## BrCd4PTe2 [Pmm2], +2.4% uniaxial strain along [100]
GGA-PBE results
a-axis lattice constant: 4.667 Å
b lattice parameter: 9.355 Å
lattice parameter c: 6.279 Å
D_calc: 4.941 g/cm³
mean nearest-neighbour distance: 2.663 Å
minimum distance from Te to its nearest neighbors: 2.778 Å

## AlLa2NiO6 [P4/mmm]
GGA-PBEsol results
a-axis lattice constant: 3.790 Å
lattice parameter c: 7.504 Å
D_calc: 7.081 g/cm³
mean nearest-neighbour distance: 2.035 Å

## MoSSe [P-3m1], +3% uniaxial strain along [0001]
PBE+D3(BJ) results
a-axis lattice constant: 3.208 Å
lattice parameter c: 12.78 Å
D_calc: 6.032 g/cm³
mean nearest-neighbour distance: 2.446 Å
minimum distance from Mo to its nearest neighbors: 2.406 Å
longest Mo–X distance (X = first-shell neighbor): 2.525 Å

## Hf4Si5W [R-3m]
GGA-PBEsol results
a-axis lattice constant: 3.703 Å
lattice parameter c: 45.25 Å
D_calc: 9.624 g/cm³
mean nearest-neighbour distance: 2.602 Å
minimum distance from W to its nearest neighbors: 2.495 Å
longest W–X distance (X = first-shell neighbor): 2.495 Å

## barium calcium tungsten oxide (Ba2CaWO6) [Fm-3m]
GGA-PBEsol results
a-axis lattice constant: 8.387 Å
D_calc: 6.694 g/cm³
mean nearest-neighbour distance: 2.171 Å
minimum distance from Ca to its nearest neighbors: 2.265 Å
longest Ca–X distance (X = first-shell neighbor): 2.265 Å
lab value: a = 8.388 Å

## ordered W0.5Mo0.5O3 [Pmm2], -1.5% uniaxial strain along [100]
GGA-PBE results
a-axis lattice constant: 3.722 Å
b lattice parameter: 7.517 Å
lattice parameter c: 4.108 Å
D_calc: 5.428 g/cm³
mean nearest-neighbour distance: 1.808 Å
minimum distance from W to its nearest neighbors: 1.738 Å

## BCScV [Pmmn]
GGA-PBE results
a-axis lattice constant: 3.359 Å
b lattice parameter: 9.432 Å
lattice parameter c: 5.782 Å

## delta-AlHO2 [Pmn21], at 5 GPa
GGA-PBE results
a-axis lattice constant: 2.841 Å
b lattice parameter: 4.206 Å
lattice parameter c: 4.714 Å
D_calc: 3.538 g/cm³
mean nearest-neighbour distance: 1.359 Å
minimum distance from O to its nearest neighbors: 1.054 Å
lab value: AlHO2 (Pmn21): a = 2.832, b = 4.224, c = 4.713 Å (diffraction, on the paper's own axes); AlHO2 (δ, Pmn21) at ambient pressure: density 3.533 g/cm³

## Cu3Se2TaTe2 [Cmm2]
GGA-PBEsol results
a-axis lattice constant: 8.022 Å
b lattice parameter: 8.241 Å
lattice parameter c: 5.717 Å
D_calc: 6.896 g/cm³
mean nearest-neighbour distance: 2.470 Å

## Al5CuMoW [P4/mmm], +3% biaxial strain in the (110) plane
GGA-PBE results
a-axis lattice constant: 3.821 Å
lattice parameter c: 8.540 Å
D_calc: 6.373 g/cm³
mean nearest-neighbour distance: 2.651 Å
minimum distance from W to its nearest neighbors: 2.651 Å
longest W–X distance (X = first-shell neighbor): 2.784 Å

## t-tellurium
GGA-PBE results
a-axis lattice constant: 4.518 Å
lattice parameter c: 5.957 Å
D_calc: 6.035 g/cm³
mean nearest-neighbour distance: 2.889 Å
minimum distance from Te to its nearest neighbors: 2.889 Å
longest Te–X distance (X = first-shell neighbor): 2.889 Å
lab value: a = 4.457, c = 5.927 Å (hexagonal), density 6237 kg/m³, or 6.237 g/cm³ (γ-Se type)

## NaO2Ru [R-3m]
GGA-PBE results
a-axis lattice constant: 3.103 Å
lattice parameter c: 15.98 Å
D_calc: 5.832 g/cm³
mean nearest-neighbour distance: 2.170 Å
minimum distance from O to its nearest neighbors: 2.099 Å
longest O–X distance (X = first-shell neighbor): 2.099 Å
lab value: a = 3.018, c = 16.493 Å (diffraction)

## ordered GeS0.25Se0.75 [Pm], -1% biaxial strain in the (001) plane
rev-vdW-DF2 results
a-axis lattice constant: 4.329 Å
b lattice parameter: 3.803 Å
lattice parameter c: 10.97 Å
D_calc: 5.144 g/cm³
mean nearest-neighbour distance: 2.538 Å
minimum distance from S to its nearest neighbors: 2.436 Å

## NiPdSi2 [Pmc21]
GGA-PBE results
a-axis lattice constant: 3.399 Å
b lattice parameter: 5.928 Å
lattice parameter c: 5.409 Å
D_calc: 6.742 g/cm³
mean nearest-neighbour distance: 2.348 Å

## CaCuMgO3 [Imm2], at 4 GPa
GGA-PBEsol results
a-axis lattice constant: 3.022 Å
b lattice parameter: 3.717 Å
lattice parameter c: 11.51 Å
D_calc: 4.518 g/cm³
mean nearest-neighbour distance: 1.960 Å
minimum distance from Cu to its nearest neighbors: 1.863 Å

## In2GaAlO6 [Cm]
GGA-PBE results
a-axis lattice constant: 12.62 Å
b lattice parameter: 3.238 Å
lattice parameter c: 6.030 Å
D_calc: 5.748 g/cm³
mean nearest-neighbour distance: 1.932 Å
∠(a, c) of the conventional cell: 98.16 degrees

## ordered Hf0.5Zr0.5O2 [C2/m]
r²SCAN results
a-axis lattice constant: 11.31 Å
b lattice parameter: 3.997 Å
lattice parameter c: 7.996 Å
D_calc: 6.551 g/cm³
mean nearest-neighbour distance: 2.057 Å
∠(a, c) of the conventional cell: 110.6 degrees

## ordered Al0.75In0.25N [Pm-3m], at 6 GPa
DFT-LDA results
a-axis lattice constant: 4.191 Å
D_calc: 5.678 g/cm³
mean nearest-neighbour distance: 2.096 Å
minimum distance from Al to its nearest neighbors: 2.096 Å
longest Al–X distance (X = first-shell neighbor): 2.096 Å
volume change: -2.282 %

## Fe3Ni2 [P4/mmm], +2.4% biaxial strain in the (001) plane
GGA-PBE results
a-axis lattice constant: 2.556 Å
lattice parameter c: 17.82 Å
D_calc: 8.124 g/cm³
mean nearest-neighbour distance: 2.520 Å
minimum distance from Ni to its nearest neighbors: 2.510 Å
longest Ni–X distance (X = first-shell neighbor): 2.556 Å

## Hf2N6Ti3V [Cm], +1% uniaxial strain along [001]
GGA-PBEsol results
a-axis lattice constant: 13.28 Å
b lattice parameter: 3.037 Å
lattice parameter c: 6.138 Å
D_calc: 8.767 g/cm³
mean nearest-neighbour distance: 2.085 Å
minimum distance from Hf to its nearest neighbors: 2.093 Å

## CrLa2O6 [I-42m]
GGA-PBE results
a-axis lattice constant: 4.299 Å
lattice parameter c: 15.61 Å
D_calc: 4.903 g/cm³
mean nearest-neighbour distance: 2.000 Å

## C3Ge2PbSi4 [R3m], at 8 GPa
DFT-LDA results
a-axis lattice constant: 3.410 Å
lattice parameter c: 43.32 Å
D_calc: 5.718 g/cm³
mean nearest-neighbour distance: 1.990 Å
average Pb-site bond length (3 nearest neighbors): 2.157 Å

## ordered W0.25Mo0.75Se2 [Imm2]
PBE+D3(BJ) results
a-axis lattice constant: 3.279 Å
b lattice parameter: 25.47 Å
lattice parameter c: 5.680 Å
D_calc: 7.724 g/cm³
mean nearest-neighbour distance: 2.529 Å
minimum distance from W to its nearest neighbors: 2.530 Å

## ordered CoGe0.5Si0.5 [P21], -1% biaxial strain in the (001) plane
GGA-PBEsol results
a-axis lattice constant: 4.440 Å
b lattice parameter: 4.441 Å
lattice parameter c: 4.539 Å
D_calc: 8.111 g/cm³
mean nearest-neighbour distance: 2.317 Å
minimum distance from Si to its nearest neighbors: 2.305 Å

## ordered Ge0.5Si2.5N4 [I-4]
GGA-PBE results
a-axis lattice constant: 6.536 Å
lattice parameter c: 6.585 Å
D_calc: 3.838 g/cm³
mean nearest-neighbour distance: 1.758 Å
minimum distance from N to its nearest neighbors: 1.740 Å
longest N–X distance (X = first-shell neighbor): 1.847 Å

## alpha-iron(II) sulphate, no spin
GGA-PBE results
a-axis lattice constant: 5.109 Å
b lattice parameter: 7.896 Å
lattice parameter c: 6.179 Å
D_calc: 4.047 g/cm³
mean nearest-neighbour distance: 1.579 Å
lab value: FeSO4 (α, CrVO4 type, Cmcm): density 3.65 g/cm³ (powder, X-ray density)

## Ge4SSe2Te [Pm], +2.25% biaxial strain in the (001) plane
rVV10 results
a-axis lattice constant: 4.674 Å
b lattice parameter: 4.065 Å
lattice parameter c: 11.19 Å
D_calc: 4.750 g/cm³
mean nearest-neighbour distance: 2.589 Å
minimum distance from Te to its nearest neighbors: 2.795 Å

## MgZn4O5 [I-4m2], +2% biaxial strain in the (110) plane
GGA-PBEsol results
a-axis lattice constant: 3.218 Å
lattice parameter c: 23.09 Å
D_calc: 5.089 g/cm³
mean nearest-neighbour distance: 1.978 Å
minimum distance from O to its nearest neighbors: 1.972 Å
longest O–X distance (X = first-shell neighbor): 1.985 Å

## BiGa2I [P-6m2]
rev-vdW-DF2 results
a-axis lattice constant: 3.913 Å
lattice parameter c: 20.48 Å
D_calc: 5.813 g/cm³
mean nearest-neighbour distance: 2.803 Å

## ordered Ta0.5Nb0.5C [P-6m2], +1.6% biaxial strain in the (0001) plane
GGA-PBE results
a-axis lattice constant: 3.771 Å
lattice parameter c: 4.402 Å
D_calc: 9.121 g/cm³
mean nearest-neighbour distance: 2.177 Å
minimum distance from C to its nearest neighbors: 2.177 Å
longest C–X distance (X = first-shell neighbor): 2.201 Å

## GeIn2O7Si [Cm], +1.5% biaxial strain in the (100) plane
GGA-PBE results
a-axis lattice constant: 6.620 Å
b lattice parameter: 8.991 Å
lattice parameter c: 4.961 Å
D_calc: 5.103 g/cm³
mean nearest-neighbour distance: 1.781 Å
minimum distance from In to its nearest neighbors: 2.124 Å

## Sn2SSe, sheet, +0.8% uniaxial strain in its plane, at right angles to a shortest lattice vector
GGA-PBE results
a-axis lattice constant: 4.124 Å
b lattice parameter: 4.505 Å
mean nearest-neighbour distance: 2.677 Å
thickness excluding van der Waals radii: 8.474 Å
minimum distance from S to its nearest neighbors: 2.614 Å
longest S–X distance (X = first-shell neighbor): 2.708 Å